TASK predicts that Ag6TeS6 (space group R-3m) has a DOS near E_F (about ±0.4 eV) of 0.316 states/eV per atom.

HSEsol predicts that AlB2-type ScB2 (space group P6/mmm) has a DOS near E_F (about ±0.4 eV) of 0.223 states/eV per atom.

PBEsol gives NaCl-type ScS a DOS near E_F (about ±0.4 eV) of 0.503 states/eV per atom and a highest Γ-point phonon frequency of the simulation cell of 338.7 1/cm.

PBEsol predicts that ZrPtSTe3 (space group Pm) has a DOS near E_F (about ±0.4 eV) of 0.279 states/eV per atom.

BEEF-vdW predicts that LaYP2 (space group P4/mmm) has a DOS near E_F (about ±0.4 eV) of 0.143 states/eV per atom and an energy relative to the composition-weighted average of LaP and YP in their Fm-3m forms of 50.87 meV atom⁻¹.

HSE06 gives HfZr2N3 (space group P-6m2) a DOS near E_F (about ±0.4 eV) of 0.197 states/eV per atom.

LDA gives VW2N3 (space group P-62c) a DOS near E_F (about ±0.4 eV) of 0.494 states/eV per atom.

HSEsol gives Ti2W2Co2CuPt (space group Fmmm) a DOS near E_F (about ±0.4 eV) of 0.607 states/eV per atom, a highest Γ-point phonon frequency of the simulation cell of 343.1 1/cm and an energy relative to the composition-weighted average of TiWCoPt and TiWCoCu in their Pmmm forms of 13.43 meV atom⁻¹.

LDA (VWN) predicts that Hg4SiGe3Te4 (space group P3m1) ((0001) in-plane biaxial strain of -2.25%) has a DOS near E_F (about ±0.4 eV) of 0.257 states/eV per atom.

vdW-DF-cx+SOC predicts that WPt2Cu (space group Cmmm) has a DOS near E_F (about ±0.4 eV) of 0.496 states/eV per atom.

PBEsol gives BaNi2Ti2O7 (space group I4/mmm) (remark: not the ground state) a DOS near E_F (about ±0.4 eV) of 0.203 states/eV per atom, a spin polarization near E_F of 1.40 % and a maximum site-projected spin moment of 1.428 μ_B.

HSE06 predicts that BaAuAgSn2 (space group F222) has a DOS near E_F (about ±0.4 eV) of 0.335 states/eV per atom and a highest Γ-point phonon frequency of the simulation cell of 160.6 1/cm.

LDA gives W2V2Ge3Si5 (space group P4mm) a DOS near E_F (about ±0.4 eV) of 0.324 states/eV per atom.

HSE06 gives ScNi3B2 (space group P6/mmm) a DOS near E_F (about ±0.4 eV) of 0.429 states/eV per atom and a highest Γ-point phonon frequency of the simulation cell of 673.7 1/cm.

r2SCAN+rVV10 predicts that ZrCrGe (space group I4/mmm) (remark: doubtful: the cells may be in different spin or electronic states, so their differences needn't come from the stated change) has a DOS near E_F (about ±0.4 eV) of 0.574 states/eV per atom.

r2SCAN+SOC gives CuAl5 (space group I4/mcm) a DOS near E_F (about ±0.4 eV) of 0.324 states/eV per atom.

r2SCAN+rVV10 predicts that MoWIrNi (space group Fmmm) has a DOS near E_F (about ±0.4 eV) of 0.676 states/eV per atom and an energy relative to the composition-weighted average of Mo2IrNi and W2IrNi in their Pmmm forms of -2.417 meV atom⁻¹.

GAM gives Ba4AlGaTe8 (space group Pm) a DOS near E_F (about ±0.4 eV) of 0.111 states/eV per atom.

AM05 gives Co4GaAl3 (space group Pmmm) a DOS near E_F (about ±0.4 eV) of 0.535 states/eV per atom.

LDA predicts that Fe3Si (space group I4/mmm) has a DOS near E_F (about ±0.4 eV) of 1.038 states/eV per atom, a spin polarization near E_F of 26.78 % and a maximum site-projected spin moment of 2.330 μ_B. Experimentally, Fe3Si (Fm-3m) has an ordered moment of 2.4 μB (for Fe).

PBEsol gives Ni2MoWGe4Si4 (space group C222) (on the lattice of Ti2MoWGe4Si4) a DOS near E_F (about ±0.4 eV) of 0.687 states/eV per atom.

optB88-vdW gives TaTiVCu (space group Ama2) a DOS near E_F (about ±0.4 eV) of 1.099 states/eV per atom and an energy relative to the composition-weighted average of Ti2VCu and Ta2VCu in their P42/mmc forms of -24.76 meV atom⁻¹.

rMS-RPBEl predicts that cubic Ti2C has a DOS near E_F (about ±0.4 eV) of 0.497 states/eV per atom.

optB88-vdW gives Ta2NbN3 (space group Amm2) a DOS near E_F (about ±0.4 eV) of 0.102 states/eV per atom.

r2SCAN+rVV10 predicts that Fe3ZnC (space group Pm-3m) has a DOS near E_F (about ±0.4 eV) of 0.783 states/eV per atom, a spin polarization near E_F of -58.36 % and a maximum site-projected spin moment of 2.370 μ_B.

PBEsol gives GdIr2Si2 (space group I4/mmm) (+2% biaxial strain in (001), no Poisson relaxation) a DOS near E_F (about ±0.4 eV) of 0.398 states/eV per atom, a highest Γ-point phonon frequency of the simulation cell of 462.3 1/cm, a maximum site-projected spin moment of 7.013 μ_B, an energy relative to the unstrained structure of 18.28 meV atom⁻¹ and a mean in-plane stress σ_∥ (positive = tensile) of 8.523 GPa.

optB88-vdW predicts that Si6GeCSn4 (space group C2) (+2.4% biaxial strain in (001), no Poisson relaxation) has a DOS near E_F (about ±0.4 eV) of 0.149 states/eV per atom.

HSE12s gives Fe6Co3SiGe2 (space group C2/m) a DOS near E_F (about ±0.4 eV) of 0.292 states/eV per atom, a spin polarization near E_F of -15.59 % and a maximum site-projected spin moment of 3.465 μ_B.

PBEsol predicts that rock-salt HfN (space group Fm-3m) has a DOS near E_F (about ±0.4 eV) of 0.294 states/eV per atom, a Hill shear modulus of 173.6 GPa, a VRH Young's modulus of 435.2 GPa, an elastic tensor component C11 of 667.1 GPa, an elastic tensor component C12 of 107.1 GPa and an elastic tensor component C44 of 124.8 GPa. When it is measured, the shear modulus is 202 GPa (cubic), the Young's modulus is 411 GPa (rock salt), the C11 is 679 GPa (rock salt), the C12 is 119 GPa (295 K, neutron scattering) and the C44 is 150 GPa (rock salt).

PBEsol gives FrRbSe3S (space group Cm) a DOS near E_F (about ±0.4 eV) of 0.453 states/eV per atom and a highest Γ-point phonon frequency of the simulation cell of 376.2 1/cm.

r2SCAN gives VCrTi2Ta2C6 (space group C2) (remark: doubtful) a DOS near E_F (about ±0.4 eV) of 0.311 states/eV per atom, a spin polarization near E_F of -12.32 %, a highest Γ-point phonon frequency of the simulation cell of 786.6 1/cm and a maximum site-projected spin moment of 2.153 μ_B.

SOGGA11 predicts that FeIn (space group Cmmm) has a DOS near E_F (about ±0.4 eV) of 0.866 states/eV per atom, a spin polarization near E_F of -45.76 % and a maximum site-projected spin moment of 2.102 μ_B.